Simulation summary

Mg₂HgCd₂S₅ (I4̄m2), external pressure of 1.5 GPa by r²SCAN → unit cell dimension a 4.079 Å, c 28.63 Å, density 4.421 g/cm^3, average distance from each atom to its closest neighbor 2.480 Å, ⟨d⟩ from the Cd site to its 4 NNs 2.522 Å
In3Ga5P2As6 (R3m), at 3 GPa by r²SCAN → unit cell dimension a 4.026 Å, c 79.48 Å, density 5.377 g/cm^3, average distance from each atom to its closest neighbor 2.440 Å, minimum first-shell distance around P 2.342 Å, longest P bond length in the first coordination shell 2.521 Å
YInSc₂Te₂ (P4mm), under biaxial strain of +0.8% in the (001) plane by r²SCAN → unit cell dimension a 4.467 Å, c 8.055 Å, density 5.671 g/cm^3, average distance from each atom to its closest neighbor 3.040 Å, minimum first-shell distance around In 3.246 Å, longest In bond length in the first coordination shell 3.994 Å
Ca₄Po₃Te (Pm3̄m) by r²SCAN → unit cell dimension a 6.499 Å, density 5.534 g/cm^3, average distance from each atom to its closest neighbor 3.250 Å, minimum first-shell distance around Ca 3.250 Å, longest Ca bond length in the first coordination shell 3.250 Å
ZnHgSeTe (P3m1), under biaxial strain of -3% in the (001) plane by r²SCAN → unit cell dimension a 4.192 Å, c 14.61 Å, density 7.057 g/cm^3, average distance from each atom to its closest neighbor 2.564 Å, minimum first-shell distance around Se 2.443 Å, longest Se bond length in the first coordination shell 2.657 Å
ZrSiP2 (Pm) by PBEsol → unit cell dimension a 3.650 Å, cell parameter along the b axis 3.621 Å, c 5.277 Å, density 4.594 g/cm^3, average distance from each atom to its closest neighbor 2.361 Å, lattice angle β of the conventional cell 110.1 °
MoIr (P4/mmm) by r²SCAN → unit cell dimension a 2.751 Å, c 3.898 Å, density 16.22 g/cm^3, average distance from each atom to its closest neighbor 2.751 Å, average distance d_avg from Ir to the 12 nearest atoms 2.753 Å
GeSi₂ (I4₁/amd), external pressure of 0.5 GPa by r²SCAN → unit cell dimension a 3.889 Å, c 16.48 Å, density 3.433 g/cm^3, average distance from each atom to its closest neighbor 2.368 Å, minimum first-shell distance around Ge 2.393 Å, longest Ge bond length in the first coordination shell 2.393 Å
Pb₃HgSeTe₃ (Amm2) by r²SCAN → unit cell dimension a 4.573 Å, cell parameter along the b axis 12.25 Å, c 9.634 Å, density 7.900 g/cm^3, average distance from each atom to its closest neighbor 2.917 Å
AlGe₂Sb (I4̄2d), under biaxial strain of -0.8% in the (001) plane by HSE06 → unit cell dimension a 5.898 Å, c 12.05 Å, density 4.657 g/cm^3, average distance from each atom to its closest neighbor 2.535 Å, minimum first-shell distance around Ge 2.494 Å, longest Ge bond length in the first coordination shell 2.657 Å
NaS (R3m) by HSE06 → unit cell dimension a 4.440 Å, c 16.00 Å, density 2.008 g/cm^3, average distance from each atom to its closest neighbor 2.488 Å; vs expt.: NaS (α, Na2O2 type, P-62m): density = 2.01 g/cm³
CdZn₂O₃ (Cmc2₁) by r²SCAN → unit cell dimension a 3.326 Å, cell parameter along the b axis 17.75 Å, c 5.339 Å, density 6.137 g/cm^3, average distance from each atom to its closest neighbor 1.998 Å
La₃Au₃Bi₂SbH₃ (R3) by HSE06 → unit cell dimension a 8.001 Å, c 14.03 Å, density 9.929 g/cm^3, average distance from each atom to its closest neighbor 2.220 Å, average distance d_avg from Bi to the 3 nearest atoms 2.850 Å
AcBr2I (Cmcm), +1% uniaxial strain along [010] by r²SCAN → unit cell dimension a 4.739 Å, cell parameter along the b axis 12.44 Å, c 9.521 Å, density 6.077 g/cm^3, average distance from each atom to its closest neighbor 3.241 Å, minimum first-shell distance around Br 3.185 Å
HgBr3 (C2) by PBEsol → unit cell dimension a 12.11 Å, cell parameter along the b axis 6.278 Å, density 5.098 g/cm^3, average distance from each atom to its closest neighbor 2.594 Å, lattice angle β of the conventional cell 122.7 °
YCrF6 (R-3) by r²SCAN (remark: doubtful: two programs disagree under PBEsol) → unit cell dimension a 5.760 Å, c 14.11 Å
CuAgAl₂C₂O₂Cl₈ (P1), uniaxial strain ε = -0.75% along [010] by r2SCAN+D3(BJ) → unit cell dimension a 6.898 Å, cell parameter along the b axis 6.924 Å, c 8.519 Å, density 2.488 g/cm^3, average distance from each atom to its closest neighbor 1.862 Å, minimum first-shell distance around O 1.124 Å
Cs₂O₈IBr (I4̄m2), under biaxial strain of +1.5% in the (001) plane by r²SCAN → unit cell dimension a 5.963 Å, c 14.61 Å, density 3.840 g/cm^3, average distance from each atom to its closest neighbor 1.936 Å, minimum first-shell distance around I 1.775 Å, longest I bond length in the first coordination shell 1.775 Å
RhBr₃ (C2/m), external pressure of 1 GPa by HSE06+D3 → unit cell dimension a 6.255 Å, cell parameter along the b axis 10.85 Å, c 6.296 Å, density 5.607 g/cm^3, average distance from each atom to its closest neighbor 2.465 Å, minimum first-shell distance around Rh 2.464 Å; vs expt.: RhBr3 (C2/m): a = 6.27, b = 10.85, c = 6.35 Å (cell quoted from ICSD 28245, on the paper's own axes); RhBr3 (monoclinic, C2/m) at ambient pressure: density = 5.56 g/cm³
SnGe₅C₂ (Cmm2) by PBEsol → unit cell dimension a 7.174 Å, cell parameter along the b axis 7.444 Å, c 5.386 Å, density 5.840 g/cm^3, average distance from each atom to its closest neighbor 2.182 Å, minimum first-shell distance around Ge 2.084 Å
TiOs (R3̄m) by PBEsol → unit cell dimension a 4.328 Å, c 5.304 Å, density 13.79 g/cm^3, average distance from each atom to its closest neighbor 2.650 Å, average distance d_avg from Ti to the 8 nearest atoms 2.651 Å
Ca₂Pt₃Cu (R3̄m) by r²SCAN → unit cell dimension a 5.476 Å, c 12.49 Å, density 11.20 g/cm^3, average distance from each atom to its closest neighbor 2.755 Å, average distance d_avg from Ca to the 16 nearest atoms 3.173 Å
AgInS2 (P-4m2) by r²SCAN → unit cell dimension a 4.021 Å, c 6.074 Å, density 4.849 g/cm^3, average distance from each atom to its closest neighbor 2.504 Å; vs expt.: AgInS2 (chalcopyrite, I-42d): density = 5 g/cm³ (low-temperature form)
Pt₂S₂SeTe (Pm) by r2SCAN+D3(BJ) → unit cell dimension a 5.046 Å, cell parameter along the b axis 3.727 Å, c 6.463 Å, density 9.028 g/cm^3, average distance from each atom to its closest neighbor 2.481 Å, lattice angle β of the conventional cell 90.02 °
beta-RuP₄ by HSE06 → unit cell dimension a 4.705 Å, cell parameter along the b axis 7.139 Å, c 7.507 Å, density 4.861 g/cm^3, average distance from each atom to its closest neighbor 2.203 Å, average distance d_avg from P to the 4 nearest atoms 2.268 Å; vs expt.: a = 4.713 Å (diffraction, on the paper's own axes), density = 4.84 g/cm³ (h (triclinic), 298 K, X-ray density)
Fr₂AgAsCl₆ (Fm3̄m) by r²SCAN → unit cell dimension a 10.51 Å, density 4.821 g/cm^3, average distance from each atom to its closest neighbor 2.782 Å, minimum first-shell distance around Ag 2.731 Å, longest Ag bond length in the first coordination shell 2.731 Å
HfTiAu₂ (P4mm), external pressure of 7.5 GPa by r²SCAN → unit cell dimension a 3.363 Å, c 6.114 Å, density 14.90 g/cm^3, average distance from each atom to its closest neighbor 2.753 Å, minimum first-shell distance around Hf 2.794 Å, longest Hf bond length in the first coordination shell 3.363 Å
MgCdSi2As4 (I-4) by r²SCAN → unit cell dimension a 5.913 Å, c 10.82 Å, density 4.323 g/cm^3, average distance from each atom to its closest neighbor 2.429 Å, minimum first-shell distance around Mg 2.609 Å, longest Mg bond length in the first coordination shell 2.609 Å
Ga3TeSe2 (Cm), +1% biaxial strain in the (001) plane by r2SCAN+D3(BJ) → unit cell dimension a 16.76 Å, cell parameter along the b axis 3.910 Å, c 12.37 Å, density 5.054 g/cm^3, average distance from each atom to its closest neighbor 2.474 Å, minimum first-shell distance around Te 2.633 Å
Cs2TiCl6 (P-3m1) by r²SCAN → unit cell dimension a 7.195 Å, c 5.997 Å, density 3.251 g/cm^3, average distance from each atom to its closest neighbor 2.634 Å; vs expt.: Cs2TiCl6 (Fm-3m): density = 3.28 g/cm³ (298 K)
CdZnSn₂As₄ (I4̄), external pressure of 4.5 GPa by r²SCAN → unit cell dimension a 5.861 Å, c 11.68 Å, density 5.916 g/cm^3, average distance from each atom to its closest neighbor 2.477 Å, minimum first-shell distance around Sn 2.569 Å, longest Sn bond length in the first coordination shell 2.583 Å
SnCo3Ge2 (P6/mmm) by r²SCAN → unit cell dimension a 5.122 Å, c 3.777 Å, density 8.528 g/cm^3, average distance from each atom to its closest neighbor 2.426 Å